formula  symmetry  case  theory  remark  result  experimental value
ordered KI0.25Cl0.25Br0.5  No. 82  -  PET-OMat-S (machine-learned potential)  -  bulk modulus K 9 GPa  -
Ta6TiVCo4  No. 38  -  PBEsol  -  electronic density of states near the Fermi level (within about 0.4 eV) 1.022 states/eV per atom; Hill-averaged shear modulus GH 71.08 GPa; Young's modulus (Voigt–Reuss–Hill average) 193.0 GPa; highest Gamma-point phonon wavenumber of the calculated cell 329.8 cm⁻¹; mixing energy relative to Ta3TiCo2 and Ta3VCo2 in the Fmm2 structure 0.460 meV atom⁻¹; Hill-averaged Poisson ratio 0.357  -
Ti2NiAg  No. 225  on the lattice of Sc2NiAg  SCAN  -  magnetic moment per atom 0.72 μB/atom  -
Hf6Al3C2N  No. 12  -  PBEsol  -  formation enthalpy -0.85 eV/atom  -
ZnZr3  No. 194  on the lattice of MgZr3  LDA  doubtful: the average over energy may be far from the value at the Fermi level itself, and can even change the other way  electronic density of states near the Fermi level (within about 0.2 eV) 1.355 states/eV per atom  -
FeIr3  No. 10  -  SevenNet-l3i5 (machine-learned potential)  -  formation enthalpy 0.00 eV/atom  -
Zn5S2Te3  Imm2  -  HSE06  -  V/N 25.1 Å^3/atom  -
chalcopyrite CuInS2  -  -  PET-OMAD-S (machine-learned potential)  without LO-TO splitting  highest Γ-point phonon frequency 314 cm⁻¹  highest zone-centre phonon 328 cm⁻¹ (infrared spectroscopy)
HfZrMoIr  No. 216  -  r2SCAN  -  electronic density of states near the Fermi level (within about 0.2 eV) 0.822 states/eV per atom; mean magnitude of the group velocity on the Fermi surface 4.046 10⁵ m/s; Drude plasma energy ħω_p averaged over directions 5.380 eV; (ρλ)_avg over directions 8.649 10⁻¹⁶ Ω m²  -
L12 TiAl3  No. 221  +1% biaxial strain in the (001) plane  EAM (force field)  without LO-TO splitting  highest Γ-point phonon frequency 387 cm⁻¹  -
Ti2MnB2  No. 65  -  HSE06  -  formation enthalpy -0.52 eV/atom  -
MgPbAsP  No. 24  -  r2SCAN  -  formation enthalpy -0.25 eV/atom  -